According to DFT (PBEsol), In2 Pt2 Sr1 in I4/mmm (remark: without LO-TO splitting) has a highest phonon wavenumber at q = 0 (without LO–TO splitting) of 166 cm-1.
At the MS2 level, CsLiSnF6 in P312 shows a calculated minimum direct band gap of 6.283 eV.
At the DFT (PBEsol) level, SC16 GaAs shows a lowest zone-centre optic mode frequency (negative when imaginary) of 60.70 cm-1.
According to HSE12s, Al1 Mg1 Ni2 in P4/mmm (ε_[110] = +1.5%, uniaxial) has a cell volume per atom of 13 Å^3/atom.
At the HSE06 hybrid DFT level, Ga1 In2 Sb3 in P3m1 shows a cell volume per atom of 33 Å^3/atom.
According to mBJ, B2 F10 Li3 Na1 in C2/m (under biaxial strain of +1% in the (001) plane, other dimensions fixed) has a calculated minimum direct band gap of 12.30 eV.
As measured, MgGa2O4 (spinel, Fd-3m) has a static permittivity of 9.3 (maximum value among ceramics). According to DFT (PBEsol), MgGa2O4 in Cmcm has a low-frequency dielectric constant of 35.
In the lab, unstrained Ir3 Nb1 (Pm-3m) shows a volume of 14.75 Å³/atom (diffraction). At the WC level, Ir3 Nb1 in Pm-3m (ε_[111] = +3%, uniaxial) shows a cell volume per atom of 15 Å^3/atom.
At the MACE-MPA-0 (machine-learned potential) level, In1 Ni3 in Pm-3m (ε_[001] = +2.4%, uniaxial) shows a lowest zone-centre optic mode frequency (negative when imaginary) of 106.6 cm-1.
According to r2SCAN meta-GGA, Cd1 Pb4 S2 Se3 in Imm2 has an E_f of -0.5 eV atom⁻¹.
At the DFT (PBEsol) level, La1 Sc4 in I4/m shows a calculated Eg of 0.0 eV.
At the r2SCAN meta-GGA level, Ir1 Sn2 in Fm-3m shows a density of states within about 0.4 eV of the Fermi energy of 0.431 states/eV per atom.